Calculated properties

Al₄Cr₃ (I4/mmm), (100) facet, thickness t = 7.5 Å by optB86b-vdW (remark: doubtful) -> electron work function 4.12 eV
rhombohedral KO3I (R3m), (11-20) surface, 9.2 Å film by HSE06@PBE -> calculated minimum direct band gap 4.432 eV [expt.: bulk KO3I (P1): optical gap = 4.02 eV (single crystal, 298 K, optical absorption edge)]
Zr2Si (I4/mcm), Zn substituting for Zr, 1 in 16 by optB88-vdW -> DOS within ~0.4 eV of EF 0.670 states/eV per atom
Ga₄Cu₃PdY₂ (C222), Zn_Ga (site 3 of 3), 1 of 12 replaced by HSE06 -> DOS within ~0.4 eV of EF 0.409 states/eV per atom
zinc hexafluorotitanate (ZnTiF₆) (P-31c), neutral Va_Zn, pure-element reservoirs, 48-atom supercell by vdW-DF2 (remark: doubtful: it includes the strain energy of another functional's geometry) -> defect formation enthalpy ΔHf 9.32 eV
PdLiH (P4/mmm), (110) facet, thickness t = 9.7 Å by r²SCAN+SOC (remark: doubtful) -> electron work function 3.08 eV
In6AlGaPtO8 (F-43m) by PBEsol -> GH 56.38 GPa, isotropic Young's modulus in the Voigt–Reuss–Hill (VRH) scheme 149.1 GPa, maximum zone-centre vibrational frequency of the computational cell 612.6 1/cm, energy relative to the composition-weighted average of In₆Ga₂PtO₈ and In₆Al₂PtO₈ in their Fm-3m forms -0.060 meV/atom, Poisson's ratio from the Hill-averaged bulk and shear moduli 0.322, polycrystalline P-wave velocity 5.392 km s⁻¹
BiSc₄Te₃ (Pmmm) by OFR2 (remark: doubtful: it includes the strain energy of another functional's geometry) -> heat of formation -1.10 eV/atom
Zn₂Rh₂Mg, (100) slab, thickness ≈ 14 Å, indices referred to the ordered cell, In substituted for the outermost Zn by HSE06 -> electron work function 3.99 eV
Cu₄Au₄Ge (I4/mmm) by HSE06 -> calculated energy gap 0.00 eV
W₂TaS₆ (Cm), N_S (site 1 of 6), 1 of 30 replaced by HSE06+D3(BJ) (remark: doubtful: the average over energy may be far from the value at the Fermi level itself, and can even change the other way) -> DOS within ~0.4 eV of EF 0.194 states/eV per atom
Cu₃BaO₄ (Cmmm) by PBEsol -> magnetic moment 0.06 Bohr magnetons per atom
CrAl2 (I41/amd), (001) surface, 17.3 Å film by r2SCAN -> DOS within ~0.2 eV of EF 0.409 states/eV per atom, spin polarisation near the Fermi level -1.74 %, maximum atom-resolved spin moment 3.596 μB
rhombohedral cadmium metastannate, Lu_Cd, 1 of 8 replaced by AM05 -> calculated largest gap near EF 1.244 eV, calculated HOMO-LUMO energy gap ΔEHL 0.000 eV [expt.: undoped CdSnO3 (ilmenite, R-3): band gap = 3.07 eV]
copper thiochromite (CuCr₂S₄) (Fd-3m), Li_Cu, 1 of 4 replaced by PBEsol -> cell parameter a 9.720 Å, average distance from the impurity site to the 4 nearest atoms 2.290 Å, ΔV_atom/V_atom 1.075 %
ZnAgZr₄ (P4/mmm), (110) facet, thickness t = 4.6 Å by HISS+SOC -> electron work function 4.03 eV
Sn₂Al₂Ba (P4/nmm), (100) facet, thickness t = 5.1 Å by rev-vdW-DF2 (remark: doubtful: it includes the strain energy of another functional's geometry) -> surface formation energy 0.59 J/m2
Y₂Mg (P4/mmm), (110) facet, thickness t = 7.8 Å by r2SCAN -> calculated energy gap 0.00 eV
Ca₂Sr₂SO₃ (Imm2) by r2SCAN -> harmonic average of the effective mass of holes over crystal directions 1.374 m_0
In₂Tl₃I₅ (C2/m), Cd_In, 1 of 6 replaced by r2SCAN -> cell parameter a 16.41 Å, unit-cell parameter b 4.946 Å, c lattice constant 12.11 Å, average distance from the impurity site to the 6 nearest atoms 3.346 Å, ΔV_atom/V_atom -1.310 %
Pd₃Ta (P6₃/mmc) by LAK -> V/N 16.2 Å³ per atom [expt.: Pd3Ta (I4/mmm): volume = 15.01 Å³/atom (diffraction)]
CoIrTi₆ (I4/mmm) by HSE06 -> magnetic moment 0.16 Bohr magnetons per atom
CdBeSi₂P₄ (I-4) by HSE06 -> calculated energy gap 2.06 eV
PdPtRhTi (P-1) by r²SCAN+SOC -> V/N 14.5 Å³ per atom
Fe₃Mn (P6₃/mmc), (0001) facet, thickness t = 3.9 Å by PBEsol+DMFT -> largest long-lived d-shell local moment in the paramagnetic state 3.887 μB, largest equal-time local magnetic moment of any d shell 3.972 μB
Ba2SrZn3O6 (C2) by HSE06 -> average distance from Ba to its 4 nearest neighbors 2.655 Å, average distance from Sr to its 4 nearest neighbors 2.512 Å
CrMgRbBr₆ (P312), (11-20) facet, thickness t = 6.6 Å by HSE06 -> mean nearest-neighbor separation 2.542 Å, height difference between the highest and lowest nuclei in the film 6.543 Å, closest atom–atom distance 2.380 Å
Pt₂TiHfSe₆Te₂ (P1) by r²SCAN+D3(BJ) -> crystallographic density Dx 7.653 g/cc, mean nearest-neighbor separation 2.532 Å, cell parameter a 7.228 Å, unit-cell parameter b 7.229 Å, c lattice constant 7.298 Å, average distance from Ti to its 8 nearest neighbors 2.779 Å
Ni₂Co₂Ta₃Zr₅ (Cm) by EAM (force field) -> B0 151 GPa
Zr₂Sc₂N₃ (C2/m) by HISS+SOC -> DOS within ~0.2 eV of EF 0.253 states/eV per atom
kotulskite (palladium monotelluride) (P6₃/mmc), Hf_Pd, 1 of 16 replaced by HSE06 -> substitution energy -0.66 eV
RuSc₆Ge₂ (P-62m) by PET-MAD-S 1.6 (machine-learned potential) -> stiffness matrix element C44 52.78 GPa, Poisson's ratio from the Hill-averaged bulk and shear moduli 0.285, polycrystalline P-wave velocity 5.252 km s⁻¹, aggregate shear-wave velocity VS 2.882 km s⁻¹, Debye temperature from elastic wave velocities 349.9 K